First-principles data

crystal & space group & system & method & remark & result & expt. \\
\hline
PtTe$_5$ & Cmmm, No. 65 & - & PBEsol & - & volume 28.6 Å³ per atom & - \\
HfZr2SiO8 & Immm & - & SevenNet-0+D3(BJ) (machine-learned potential) & - & shear modulus (Hill average) 81.87 GPa; Young's modulus (Hill average) 216.8 GPa; Poisson's ratio (Hill average) 0.324; longitudinal speed of sound in a polycrystal 7.143 km/s; transverse speed of sound in a polycrystal 3.646 km/s; elastic Debye temperature 537.0 K & - \\
Ta$_2$Nb$_2$SiC$_2$ & R3m, No. 160 & - & vdW-DF2 & - & density of states within about 0.2 eV of the Fermi level 0.613 states/eV per atom & - \\
InGaV2O8 & P-1 & - & PBEsol & - & volume 10.4 Å³ per atom & - \\
B2 strontium sulphide & - & at 3 GPa & PBEsol & - & hole mass (harmonic mean over directions) 0.387 m_e & - \\
Hf$_2$Zr$_2$CN$_3$ & P3m1, No. 156 & +1.5% biaxial strain in the (0001) plane & MACE-MPA-0 (machine-learned potential) & - & energy relative to the unstrained cell 9.666 meV/atom; mean in-plane stress, positive in tension 8.289 GPa & - \\
In2BPAs2 & Pm & - & PBEsol & - & density of states within about 0.4 eV of the Fermi level 0.143 states/eV per atom & - \\
Ba$_2$RuMgN & P4/mmm, No. 123 & - & SevenNet-0 (machine-learned potential) & - & lowest optical phonon at the zone centre (negative if imaginary) -33.65 cm⁻¹ & - \\
TaRhCu$_2$Ni$_2$ & Imm2, No. 44 & - & HSE06 & - & bulk modulus 223 GPa & - \\
Fe$_3$PtNi$_4$ & Pmmm, No. 47 & -1% uniaxial strain along [100] & PBEsol & - & density of states within about 0.2 eV of the Fermi level 0.868 states/eV per atom; spin polarisation near the Fermi level -56.17 %; largest spin moment on one atom 2.820 μB; energy relative to the unstrained cell 1.249 meV/atom; uniaxial stress, positive in tension -3.245 GPa & - \\
RhCo3Ni & Imm2 & - & HSE06 & - & computed band gap 0.00 eV & - \\
BaP$_3$ & P2$_1$/c, No. 14 & - & LDA & - & computed band gap 1.16 eV & - \\
CuAu-ordered CuInS2 & P-4m2 & +1% uniaxial strain along [110] & rMS-RPBEl & - & volume 21.7 Å³ per atom & unstrained CuInS2 (I-42d): volume 21.22 Å³/atom (diffraction) \\
kesterite copper zinc silicon sulfide & I$\bar{4}$, No. 82 & - & HSE12s & - & elastic constant C33 109.0 GPa; elastic constant C44 48.76 GPa; Poisson's ratio (Hill average) 0.299; longitudinal speed of sound in a polycrystal 5.623 km/s; transverse speed of sound in a polycrystal 3.010 km/s; elastic Debye temperature 378.9 K & - \\
LaOsAl$_4$ & Pmma, No. 51 & - & HSE06 & - & density of states within about 0.4 eV of the Fermi level 0.321 states/eV per atom & - \\
BaSrGeS$_4$ & P2$_1$/m, No. 11 & -1.6% uniaxial strain along [100] & PBEsol & doubtful & mean electron mass 0.74 electron masses & - \\